Computed values

BaIr₂Sn₂ in I4/mmm
functional: PET-MAD-S 1.6 (machine-learned potential)
volume: 24.0 Å^3/atom

Au₃In₄Bi₃ in P3m1, copper incorporated on the gold sublattice (next to 3 Au and 4 In), 1 of 9 replaced
functional: r2SCAN meta-GGA
unit cell dimension a: 4.490 Å
c-axis lattice parameter: 15.29 Å
avg. dopant–NN distance (7 neighbors): 2.671 Å
lattice volume change on a per-atom basis: -1.252 %

ZrTi2MoN2 in P2/m, neutral H interstitial, 24-atom cell
functional: r2SCAN meta-GGA
D(E) averaged from about 0.4 eV below to about 0.4 eV above E_F: 0.431 states/eV per atom

Zr₂NbMoS₈ in Imm2
functional: r²SCAN+SOC
D(E) averaged from about 0.4 eV below to about 0.4 eV above E_F: 0.284 states/eV per atom

Au₃In₂Bi₂ in C2/m, (001)-oriented surface, thickness t = 5.7 Å
functional: HSE12s
D(E) averaged from about 0.2 eV below to about 0.2 eV above E_F: 0.274 states/eV per atom

TaRu3Al2 in P4/mmm, Zr substituting for Ta, 1 in 4
functional: MACE-MPA-0 (machine-learned potential)
energy of substitution: 0.24 eV

orthorhombic perovskite strontium tin oxide in Pnma, bismuth incorporated on the tin sublattice, 1 of 8 replaced
functional: DD-r²SCANH
remark: doubtful
computed largest energy gap near the Fermi level: 1.759 eV
experiment: undoped SrSnO3 (Pnma): band gap = 4.1 eV

ordered BiAsSe₂Te₀.₅S₀.₅ in P2/m
functional: r²SCAN+D3(BJ)
remark: doubtful: it includes the strain energy of another functional's geometry
enthalpy of formation: -0.19 eV per atom

ordered Hf₀.₅Zr₀.₅SeTe in P-3m1, neutral hafnium-on-zirconium antisite defect, 48 atoms per supercell
functional: HSE06+D3(BJ)
D(E) averaged from about 0.4 eV below to about 0.4 eV above E_F: 0.084 states/eV per atom

Au₃In₄Sb₂ in P3m1, neutral gold monovacancy (next to 7 In and 1 Sb), 36-atom supercell, elemental reference states
functional: HSE06 hybrid DFT
remark: doubtful: it includes the strain energy of another functional's geometry
formation energy: 0.95 eV

BeHg₄Te₅ in Cm, (010)-oriented surface, thickness t = 4.5 Å
functional: DFT (PBEsol)
computed energy gap: 1.49 eV

Mg3Pb5S8 in Amm2, Be substituting for Mg (site 1 of 2), 1 in 6
functional: DFT-LDA
computed largest energy gap near the Fermi level: 1.231 eV
computed HOMO-LUMO gap: 1.231 eV